Simulation summary

| Crystal | Symmetry | System | Method | Result | experiment |
|---|---|---|---|---|---|
| Ca16V15MoO48 | P-1, no. 2 | - | r2SCAN+U | bulk elastic modulus 185 GPa | - |
| CsBiS2 | R-3m | - | r2SCAN+rVV10 | G 24 GPa; Young modulus 60 GPa | - |
| Sc4SnN3 | P6_3/mmc, no. 194 | - | r²SCAN | density 5.02 g/cm³; formation energy ΔEcp relative to the most competing phases 4 meV per atom; cohesive energy Ec 6.02 eV per atom; D(EF) 0.17 per eV per atom | - |
| CrRu3 | P6_3/mmc, no. 194 | - | r²SCAN | density 11.00 g/cm³; formation energy ΔEcp relative to the most competing phases 41 meV per atom; cohesive energy Ec 5.55 eV per atom; D(EF) 0.76 per eV per atom | - |
| (131) YPdCd2 surface | Cmcm, no. 63 | - | r²SCAN | surface energy 1.11 J/m2 | - |
| V2WMo | F-43m, no. 216 | - | r²SCAN | bulk elastic modulus 245 GPa | - |
| Co4Al | I4/m | (121) surface | r²SCAN | vacuum work function 4.94 eV | - |
| AuZnGa | F-43m, no. 216 | neutral vacancy on the Ga sublattice (V_Ga) | r²SCAN | vacancy-induced change in total magnetic moment 0.00 μB | - |
| Co2ZnSi | P4/mmm | (102) surface | RPBE | E_ads(H) from RPBE -0.50 eV; E_ads of OH (RPBE) -0.13 eV; E_ads(H) − E_ads(OH) (RPBE) -0.37 eV | - |
| CuScS2 | P3m1, no. 156 | - | r2SCAN+rVV10 | mean atomic volume 17.9 Å3/atom | volume 18.40 Å³/atom (diffraction) |
| Pd2Zn | I4/mmm | - | r²SCAN | G 56 GPa; Young modulus 152 GPa | - |
| BaLaO | P4/nmm, no. 129 | - | GGA-PBEsol | G 13 GPa; Young modulus 33 GPa | - |